DFT results

Experiment gives MgI2 (P-3m1) a volume of 34.18 Å³/atom (150 K, diffraction). According to PET-OMat-S+D3(BJ) (machine-learned potential), MgI2 (P63mc) has a volume of 33.5 Å³/atom.

According to GGA-PBE, ordered Hf₀.₅Ti₀.₅N (P4/mmm, No. 123) has a volume of 10.8 Å³/atom.

At the GGA-PBEsol level, SbAl₅PAs₅ (Cm, No. 8) shows a volume of 23.4 Å³/atom.

According to EAM (force field), Cu₄Ni₂Pt (R3m, No. 160) (ε_[0001] = -1%, uniaxial) has a volume of 11.8 Å³/atom.

According to LDA, Bi2TiAlO6 (I4/m) (at 3 GPa) has a volume of 10.9 Å³/atom.

At the r²SCAN level, SnGeO4 (I-4m2) (+2.4% uniaxial strain along [001]) shows a volume of 12.1 Å³/atom.

In the lab, Mn (I-43m) at ambient pressure shows a volume of 12.20 Å³/atom (diffraction). According to MEAM (force field), Mn (Fm3̄m, No. 225) (external pressure of 2 GPa) has a volume of 12.3 Å³/atom.

At the LDA level, CdPbTe₂ (P3m1, No. 156) shows a volume of 37.7 Å³/atom.

At the SevenNet-0 (machine-learned potential) level, Pb4SSeTe2 (R3m) (+1% biaxial strain in the (0001) plane) shows a volume of 32.2 Å³/atom.

According to PET-MAD-S 1.6 (machine-learned potential), HgKCl₃ (Pm3̄m, No. 221) (external pressure of 2 GPa) has a volume of 27.7 Å³/atom.

According to PET-MAD-S 1.6 (machine-learned potential), HgMg₃STe₃ (Pmm2, No. 25) (ε_[100] = -1%, uniaxial) has a volume of 31.3 Å³/atom.

According to GGA-PBE, GaAl2AsSb2 (P3m1) has a volume of 27.8 Å³/atom.

At the GGA-PBEsol level, NbVO₄ (I4̄m2, No. 119) ((001) biaxial strain, ε = -0.5%) shows a volume of 11.9 Å³/atom.

At the r²SCAN+rVV10 level, Al₂GaB₃N₆ (P3m1, No. 156) (external pressure of 6 GPa) shows a volume of 7.9 Å³/atom.

When Mn2P2O7 (C2/m) is measured, the volume is 11.45 Å³/atom (diffraction). At the AM05 level, thortveitite-type Mn2P2O7 (C2/m) shows a volume of 11.4 Å³/atom.

According to EAM (force field), Al₄Ni₃ (C2/m, No. 12) (ε_[100] = -2.4%, uniaxial) has a volume of 13.8 Å³/atom.